Simulation summary

PtNb4 in #69 by mTASK => DOS within ~0.4 eV of E_F 0.902 states/eV per atom
Os3RuTe4Se4 in #12 by B3PW91 => theoretical energy band gap 0.8 eV
Zn2Rh2Mg, (100) slab, ca. 14 Å thick, in the ordered crystal's own setting, outermost Zn sites occupied by Al by vdW-DF-cx => DOS within ~0.2 eV of E_F 0.360 states/eV per atom
Al4Pu (100) surface in #74, film thickness 6.6 Å by PET-OMat-S (machine-learned potential) (remark: not the ground state) => surface formation energy 1.2 J/m2
Cd2HgS2Te in I-4m2, (100) surface, 10.8 Å film by DFT-HSE06 => ionisation energy 5.8 eV
CrMn2GeS6 in #146 by PBEsol+DMFT => largest screened d-shell local moment in the paramagnetic phase 2.911 Bohr magnetons, largest instantaneous d-shell magnetic moment 3.193 Bohr magnetons
Sr3BSbO3 in #194, antimony-site phosphorus (P_Sb), 1 in every 6 substituted by r2SCAN+D3(BJ) (remark: doubtful: it includes the strain energy of another functional's geometry) => ΔE_sub 0.2 eV
Al2In5Sb7 in #1, neutral indium vacancy defect (Vac_In) (site 3 of 3), pure-element reservoirs, 42-atom supercell by DFT-PBEsol (remark: doubtful) => E_form 2.3 eV
Hg5BeTe6 in #8, mercury-site gallium (Ga_Hg) (site 1 of 3), 1 in every 15 substituted by DFT-HSE06 => theoretical largest eigenvalue gap in the neighborhood of the Fermi level 0.394 eV, theoretical HOMO-LUMO gap 0.000 eV
Al8Cu2Ni3Rh3 in #123, neutral rhodium on the aluminum site (Rh_Al) (14-fold site), pure-element reservoirs, 32-atom supercell by DFT-PBEsol => E_form 1.3 eV
pseudolyonsite (copper(II) orthovanadate), vanadium-site tungsten (W_V), 1 in every 4 substituted by r2SCAN+rVV10 (remark: not the ground state) => total magnetic moment per cell 5 Bohr magnetons, maximum local spin moment 0.638 Bohr magnetons
Sr2Ca2SbBiO (100) surface in #107, film thickness 9.5 Å by DFT (LDA) => ionisation energy 2.4 eV
InAu2Sb in P4/mmm, (110) surface, 5.6 Å film by DFT-HSE06 (remark: doubtful) => DOS within ~0.2 eV of E_F 0.374 states/eV per atom
strontium zincate (100) surface in #62, film thickness 8.7 Å by DFT (LDA) (remark: doubtful: the cells may differ in a second way, such as a distortion that only some of them made, so their differences needn't come from the stated change) => theoretical energy band gap 1.3 eV [measured: SrZnO2 (Pnma): band gap 3.95 eV (nanostructure, optical absorption edge)]
ordered Sn0.6Ge0.4SSe in #8, atomically thin sheet, 1-layer slab by HISS (remark: doubtful) => electron affinity χ 5.3 eV
AlIr2HfSr (100) surface in #119, film thickness 12.7 Å by DFT-PBEsol => WF 3.7 eV
Cu3NiSc4 (110) surface in #123, film thickness 11.2 Å by HISS => DOS within ~0.2 eV of E_F 0.579 states/eV per atom
NiK2Br5 in #107, bromine-site sulfur (S_Br) (5-fold site), 1 in every 20 substituted by DFT-HSE06 => theoretical largest eigenvalue gap in the neighborhood of the Fermi level 1.033 eV, theoretical HOMO-LUMO gap 1.033 eV, total magnetic moment per cell 3 Bohr magnetons, maximum local spin moment 1.153 Bohr magnetons
MgHf2Zr in P4mm, (110) surface, 8.8 Å film by SCAN+rVV10 => WF 3.8 eV
TaW6, (10-10) film, about 10 Å thick ({541} on the underlying cubic axes), with Re for the outermost W by DFT-HSE06 => WF 4.7 eV
Ag3PSe4 in #31, silver-site tin (Sn_Ag) (site 1 of 2), 1 in every 12 substituted by DFT (LDA) (remark: doubtful: it includes the strain energy of another functional's geometry) => ΔE_sub 0.1 eV
AlZrSc in #107 by rMS-RPBEl => DOS within ~0.4 eV of E_F 0.791 states/eV per atom
InBa3Se4Br in #69, bromine-site sulfur (S_Br), 1 in every 4 substituted by DFT-r2SCAN => ΔE_sub 2.5 eV
molybdenum mononitride in #194, molybdenum-site platinum (Pt_Mo) (site 2 of 2), 1 in every 16 substituted by r2SCAN+SOC => DOS within ~0.4 eV of E_F 0.400 states/eV per atom